When linzhiite (iron disilicide) (+0.75% strain applied along the [100] axis) is calculated with DFT (PBEsol), the electronic DOS in a window of about ±0.2 eV centered on the Fermi energy is 0.387 states/eV per atom and the Fermi velocity averaged over the Fermi surface is 2.291 10⁵ m/s. When HfZrTiN3 (space group Imm2) (+1.5% uniaxial strain along [100]) is calculated with AM05, the electronic DOS in a window of about ±0.2 eV centered on the Fermi energy is 0.377 states/eV per atom. When MgFeCo2 (space group Fm-3m, cubic) is calculated with DFT (PBE), the electronic DOS in a window of about ±0.2 eV centered on the Fermi energy is 0.764 states/eV per atom, the Fermi velocity averaged over the Fermi surface is 2.485 10⁵ m/s, the spin polarization P close to the Fermi level is -51.50 %, the GH is 65.05 GPa, the Young's modulus E in the Hill approximation is 168.8 GPa and the elastic tensor component C11 is 185.9 GPa. When NbZrHfS6 (space group P3m1, trigonal) is calculated with DFT-LDA, the electronic DOS in a window of about ±0.2 eV centered on the Fermi energy is 0.299 states/eV per atom. We ran DFT (PBEsol) on SnNiCu2 (space group Amm2, orthorhombic) (ε_biax = -2% in the (001) plane) and found that its electronic DOS in a window of about ±0.2 eV centered on the Fermi energy is 0.440 states/eV per atom, its E_strain is 7.470 meV per atom and its average in-plane normal stress (+ tensile, − compressive) is -4.461 GPa. We ran PBE+D3(BJ) on ReWS2Se2 (space group P-6m2, hexagonal) and found that its electronic DOS in a window of about ±0.2 eV centered on the Fermi energy is 0.374 states/eV per atom. When CoNiGe2 (space group Pmc21) (+2% biaxial strain in the (100) plane) is calculated with DFT (PBE), the electronic DOS in a window of about ±0.2 eV centered on the Fermi energy is 0.426 states/eV per atom, the E_strain is 3.622 meV per atom and the average in-plane normal stress (+ tensile, − compressive) is 1.957 GPa. We ran DFT (PBEsol) on PdPtNi2 (space group Pmmm, orthorhombic) and found that its electronic DOS in a window of about ±0.2 eV centered on the Fermi energy is 1.559 states/eV per atom, its spin polarization P close to the Fermi level is -65.07 % and its largest on-site spin moment is 0.790 μ_B. When ordered Sn0.25Si0.625Ge0.125 (space group P3m1, trigonal) (+1% strain applied along the [11-20] axis) is calculated with PBEsol+SOC, the electronic DOS in a window of about ±0.2 eV centered on the Fermi energy is 0.074 states/eV per atom. When NiRuHf2 (space group P4/mmm, tetragonal) (ε_biax = +1% in the (001) plane) is calculated with DFT (PBEsol), the electronic DOS in a window of about ±0.2 eV centered on the Fermi energy is 0.697 states/eV per atom and the average in-plane normal stress (+ tensile, − compressive) is 2.979 GPa. We ran DFT-LDA on C54-titanium disilicide and found that its electronic DOS in a window of about ±0.2 eV centered on the Fermi energy is 0.377 states/eV per atom. We ran DFT (PBEsol) on ordered PbTe0.5S0.5 (space group Imma, orthorhombic) and found that its electronic DOS in a window of about ±0.2 eV centered on the Fermi energy is 0.235 states/eV per atom. We ran WC on rutile ruthenium dioxide and found that its electronic DOS in a window of about ±0.2 eV centered on the Fermi energy is 0.554 states/eV per atom. When rock-salt ZrN (space group Fm-3m) (+1% uniaxial strain along [111]) is calculated with WC, the electronic DOS in a window of about ±0.2 eV centered on the Fermi energy is 0.326 states/eV per atom and the Fermi velocity averaged over the Fermi surface is 10.29 10⁵ m/s. We ran DFT (PBE) on B2 silver fluoride ((001) in-plane biaxial strain of +2%, no out-of-plane cell relaxation) (remark: doubtful) and found that its electronic DOS in a window of about ±0.2 eV centered on the Fermi energy is 0.108 states/eV per atom. We ran LDA+SOC on Ge3C (space group P3m1, trigonal) and found that its electronic DOS in a window of about ±0.2 eV centered on the Fermi energy is 0.189 states/eV per atom and its Fermi velocity averaged over the Fermi surface is 4.357 10⁵ m/s. We ran optB88-vdW on Sn8CuAu (space group C222, orthorhombic) (-1% strain applied along the [100] axis) (remark: doubtful) and found that its electronic DOS in a window of about ±0.2 eV centered on the Fermi energy is 0.499 states/eV per atom. We ran optB86b-vdW on AgInO2 (space group P4/mmm) (remark: doubtful) and found that its electronic DOS in a window of about ±0.2 eV centered on the Fermi energy is 0.259 states/eV per atom. When Pt3Fe5 (space group Im-3m, cubic) (lattice parameters set to Fe5Ni3 values) is calculated with DFT (PBE), the electronic DOS in a window of about ±0.2 eV centered on the Fermi energy is 1.266 states/eV per atom, the spin polarization P close to the Fermi level is -66.80 % and the largest on-site spin moment is 2.654 μ_B. We ran DFT (PBE) on AgMo (space group Cmmm, orthorhombic) and found that its electronic DOS in a window of about ±0.2 eV centered on the Fermi energy is 0.662 states/eV per atom and its Fermi velocity averaged over the Fermi surface is 5.846 10⁵ m/s. When Al2Ta (space group Cmmm, orthorhombic) (lattice parameters set to TaZn2 values) is calculated with DFT (PBE), the electronic DOS in a window of about ±0.2 eV centered on the Fermi energy is 0.448 states/eV per atom. When MnInO3 (space group P6_3/mmc, hexagonal) is calculated with PBE+U (remark: not the ground state), the electronic DOS in a window of about ±0.2 eV centered on the Fermi energy is 0.071 states/eV per atom, the spin polarization P close to the Fermi level is 100 % and the largest on-site spin moment is 3.489 μ_B. As measured, MnInO3 (P63cm) has an ordered moment of 3.25 μB (for Mn, at 1.5 K, by neutron diffraction, on a powder). When MoReS4 (space group Cm) (+2.4% uniaxial strain along [010]) is calculated with LDA (VWN), the electronic DOS in a window of about ±0.2 eV centered on the Fermi energy is 0.502 states/eV per atom. We ran DFT (PBE) on NiCo3Fe4 (space group Pmm2, orthorhombic) (ε_biax = +1% in the (010) plane) and found that its electronic DOS in a window of about ±0.2 eV centered on the Fermi energy is 0.988 states/eV per atom, its spin polarization P close to the Fermi level is -66.36 % and its largest on-site spin moment is 2.584 μ_B.